DFT-PBEsol run on CoNbHfGe₂ [C2/m, No. 12] finished: cell volume per atom = 15.4 Å³/atom
Stillinger-Weber (force field) run on Zn₂Hg₃Te₅ [C2, No. 5] finished: cell volume per atom = 31.5 Å³/atom
DFT (r2SCAN) run on Zn₄Au₃Rh₂ [P3̄m1, No. 164] finished: cell volume per atom = 14.7 Å³/atom
PET-OMat-S (machine-learned potential) run on FeSc₅ [P1̄, No. 2] finished: cell volume per atom = 21.7 Å³/atom
HISS run on CaRuB [P4/nmm] finished: cell volume per atom = 21.7 Å³/atom
r²SCAN+rVV10 run on Bi₂Sb₂Ga₂Te₉ [C2/m, No. 12] finished: cell volume per atom = 32.1 Å³/atom
PET-MAD-S 1.6 (machine-learned potential) run on Hg₂CdS₂Se [Cmc2₁, No. 36] finished: cell volume per atom = 27.0 Å³/atom
OFR2 run on Sr₂Sb₂O₂Se₃ [C2/m, No. 12] finished: cell volume per atom = 23.2 Å³/atom; vs experimental value: Sr2Sb2O2Se3 (P21/c): volume = 24.05 Å³/atom (295 K, diffraction)
DFT-PBEsol run on CaY2Zn2 [P4/mbm] finished: cell volume per atom = 25.0 Å³/atom
TM run on Rh₂TiHfSi₂ [Pmn2₁, No. 31] finished: cell volume per atom = 14.9 Å³/atom
r²SCAN+rVV10 run on Ni₂CoV₃Si₃ [P3m1, No. 156] finished: cell volume per atom = 13.3 Å³/atom
DFT-PBEsol run on ScNi2Ga [Fm-3m] finished: cell volume per atom = 13.2 Å³/atom; vs experimental value: volume = 13.67 Å³/atom (diffraction)
PET-OMat-S+D3(BJ) (machine-learned potential) run on Ag2CdSnTeS2Se [Cm] finished: cell volume per atom = 27.0 Å³/atom
DFT (r2SCAN) run on Nb₆C₅N [P3̄1m, No. 162] finished: cell volume per atom = 11.1 Å³/atom
DFT (r2SCAN) run on BiAlPt₂Hf₂ [I4̄2d, No. 122] finished: cell volume per atom = 21.0 Å³/atom
DFT (r2SCAN) run on LuY₃Si₄ [Cm, No. 8] finished: cell volume per atom = 21.4 Å³/atom